{"compound": "tsumoite (BiTe)", "system": "-1.2% biaxial strain in the (0001) plane", "method": "DFT-LDA", "volume per atom [Å3/atom]": 32.8, "experimental value": "unstrained BiTe (P-3m1): volume 33.94 Å³/atom (diffraction)"}
{"compound": "Hg1 S4 Se4 Zn7", "space_group": "Pm", "system": "+1% biaxial strain in the (001) plane", "method": "Stillinger-Weber (force field)", "volume per atom [Å3/atom]": 22.3}
{"compound": "GeSiO4", "space_group": "C2", "system": "at 4 GPa", "method": "DFT (PBEsol)", "volume per atom [Å3/atom]": 13.6}
{"compound": "Co2 Li1 O4", "space_group": "P2/m", "system": "+1.5% uniaxial strain along [010]", "method": "SevenNet-0 (machine-learned potential)", "volume per atom [Å3/atom]": 9.6}
{"compound": "Ba1 Cd3 O4", "space_group": "Pm-3m", "method": "DFT (PBE)", "volume per atom [Å3/atom]": 16.1}
{"compound": "N6 Nb2 Ta3 V1", "space_group": "P3", "system": "+1.2% biaxial strain in the (0001) plane", "method": "r2SCAN meta-GGA", "volume per atom [Å3/atom]": 11.3}
{"compound": "Al2 Ni3", "space_group": "P4/mmm", "system": "+1.5% biaxial strain in the (001) plane", "method": "DFT (PBEsol)", "volume per atom [Å3/atom]": 11.6}
{"compound": "Al1 B1 N2", "space_group": "Amm2", "method": "DFT-LDA", "volume per atom [Å3/atom]": 10.1}
{"compound": "N11 Na3 V6", "space_group": "P4bm", "system": "+1.2% biaxial strain in the (100) plane", "method": "r2SCAN meta-GGA", "volume per atom [Å3/atom]": 14.1}
{"compound": "Ga4TeSe2S", "space_group": "P3m1", "method": "PET-OMat-S+D3(BJ) (machine-learned potential)", "volume per atom [Å3/atom]": 25.1}
{"compound": "Al2 Cu1 Rh1", "space_group": "P4/mmm", "system": "+1% biaxial strain in the (001) plane", "method": "DFT (PBEsol)", "volume per atom [Å3/atom]": 13.2}
{"compound": "ε-Ag3Sn", "space_group": "Pmmn", "method": "DFT (PBEsol)", "volume per atom [Å3/atom]": 18.2, "experimental value": "volume 18.49 Å³/atom (diffraction)"}
{"compound": "Al3 As1 Ga1 P3", "space_group": "R3m", "system": "+2.4% uniaxial strain along [0001]", "method": "DFT-LDA", "volume per atom [Å3/atom]": 20.9}
{"compound": "cubic double perovskite Sr2CrReO6", "system": "-3.6% biaxial strain in the (111) plane", "method": "SevenNet-0 (machine-learned potential)", "volume per atom [Å3/atom]": 12.0}
{"compound": "Pt1 Ru3", "space_group": "R-3m", "method": "MACE-MPA-0 (machine-learned potential)", "volume per atom [Å3/atom]": 14.4}
{"compound": "Ag1 Au3 Cu2 Sn2", "space_group": "Pm", "system": "-3% biaxial strain in the (001) plane", "method": "DFT (PBE)", "volume per atom [Å3/atom]": 18.5}
{"compound": "Ge2 O8 Si1 Zr1", "space_group": "C2", "method": "rigid-ion Morse (force field)", "volume per atom [Å3/atom]": 19.4}
{"compound": "V1 Zn3", "space_group": "Pm-3m", "system": "-4.5% biaxial strain in the (001) plane", "method": "r2SCAN meta-GGA", "volume per atom [Å3/atom]": 12.8, "experimental value": "unstrained V1 Zn3 (Pm-3m): volume 14.24 Å³/atom (diffraction)"}
{"compound": "C2 N4 O1 Y2", "space_group": "C2/c", "system": "+1% biaxial strain in the (001) plane", "method": "DFT (PBE)", "volume per atom [Å3/atom]": 12.2}
{"compound": "Al1 Cu2 O4 Sc1", "space_group": "P-3m1", "method": "LDA+U", "volume per atom [Å3/atom]": 10.9}
{"compound": "Ga2AlAs3", "space_group": "I-4m2", "system": "+3% biaxial strain in the (001) plane", "method": "DFT (PBE)", "volume per atom [Å3/atom]": 24.4}
{"compound": "α-cristobalite GeO2", "space_group": "P41212", "system": "-1.2% biaxial strain in the (001) plane", "method": "PET-OMat-S (machine-learned potential)", "volume per atom [Å3/atom]": 15.4, "experimental value": "unstrained GeO2 (P42/mnm): volume 9.20 Å³/atom (diffraction)"}
{"compound": "ThCr2Si2-type BaRu2As2", "space_group": "I4/mmm", "method": "SCAN", "volume per atom [Å3/atom]": 21.4}
{"compound": "vacancy-ordered double perovskite Cs2SnI6", "method": "rSCAN", "volume per atom [Å3/atom]": 46.1, "experimental value": "volume 43.67 Å³/atom (293 K, diffraction)"}